Computed values

In experiments on unstrained NaNCO (F5_1 type, R3m), the density is 1.937 g/cm³. In experiments on unstrained NaNCO (R3m), a = 3.576, c = 15.1 Å.
Q: What does DFT-r2SCAN give for NaNCO in R3m ((11-20) in-plane biaxial strain of -2%)?
A: The lattice constant a is 3.526 Å, the lattice constant c is 14.77 Å, the density is 1.996 g/cm³, the mean distance to the nearest neighbour is 1.497 Å, the shortest distance from Na to its first shell of neighbours is 2.394 Å and the longest distance from Na to its first shell of neighbours is 2.435 Å.

Q: What does DFT-PBEsol give for InAl2P2As in I-4m2?
A: The transverse speed of sound in a polycrystal is 3.232 km/s and the elastic Debye temperature is 378.1 K.

Experiment gives SnO2 (P42/mnm) a shear modulus of 98 GPa (polycrystal, 293 K), a Young's modulus of 263 GPa (298 K), a Poisson's ratio of 0.29 (single crystal, Voigt-Reuss-Hill average of ultrasonic elastic constants) and a longitudinal speed of sound of 6.91 km/s (polycrystal, ultrasonic).
Q: What does DFT-PBEsol give for anatase-type tin(IV) oxide in I4_1/amd?
A: The shear modulus (Hill average) is 50.31 GPa, the Young's modulus (Hill average) is 136.0 GPa, the energy relative to the rutile structure is 74.26 meV/atom, the Poisson's ratio (Hill average) is 0.352 and the longitudinal speed of sound in a polycrystal is 6.027 km/s.

When TiAl (phase not stated) is measured, the band gap is 0 eV (metallic, no gap).
Q: What does DFT-PBEsol give for TiAl in P2/m?
A: The calculated band gap is 0.00 eV.

Task: estimate the DFT-PBEsol result for LiNi2Si in Fm-3m.
Answer: elastic constant C44 125.5 GPa, Poisson's ratio (Hill average) 0.315, longitudinal speed of sound in a polycrystal 6.475 km/s, transverse speed of sound in a polycrystal 3.368 km/s and elastic Debye temperature 515.8 K

Q: What does DFT-PBEsol give for TaVMoP3 in P-6?
A: The lowest optical phonon at the zone centre (negative if imaginary) is 174.4 cm⁻¹, the resistivity from phonons at 300 K (in the basal plane) is 22.45 μΩ cm, the resistivity from phonons at 300 K (along c) is 16.59 μΩ cm and the electrons' mean free path at 300 K is 8.152 nm.

When unstrained BaSe (NaCl structure, Fm-3m) is measured, the band gap is 3.42 eV (2 K, indirect, X-Gamma).
Q: What does GW (G0W0@PBE) give for rocksalt barium monoselenide in Fm-3m (under uniaxial strain of -3% in the [111] direction)?
A: The calculated band gap is 2.96 eV.

Task: estimate the DFT-PBEsol result for InGaAlN3 in P3m1 (-1.6% biaxial strain in the (0001) plane).
Answer: elastic constant C33 388.9 GPa, elastic constant C44 63.19 GPa, energy relative to the unstrained cell 7.853 meV/atom, mean in-plane stress, positive in tension -6.143 GPa, Poisson's ratio (Hill average) 0.307 and longitudinal speed of sound in a polycrystal 7.125 km/s

Task: estimate the DFT-PBEsol result for SnMoSe4 in I-4.
Answer: density 4.931 g/cm³, mean distance to the nearest neighbour 2.402 Å, lattice constant a 5.684 Å, lattice constant c 11.06 Å and mean distance from the Mo site to its 4 nearest neighbours 2.332 Å

Q: What does DFT-PBE give for indium mononitride (InN) ((0001) in-plane biaxial strain of +1.2%)?
A: The energy relative to the unstrained cell is 3.118 meV/atom and the mean in-plane stress, positive in tension is 2.722 GPa.

Q: What does DFT-PBE give for lanthanum scandium oxide (LaScO3) in P-6m2?
A: The hole mass (harmonic mean over directions) is 1.542 m_e, the shear modulus (Hill average) is 32.22 GPa, the Young's modulus (Hill average) is 87.98 GPa, the elastic constant C11 is 151.0 GPa and the elastic constant C12 is 96.90 GPa.

Task: estimate the DFT-PBEsol result for GaAl2N3 in P3m1.
Answer: elastic Debye temperature 774.2 K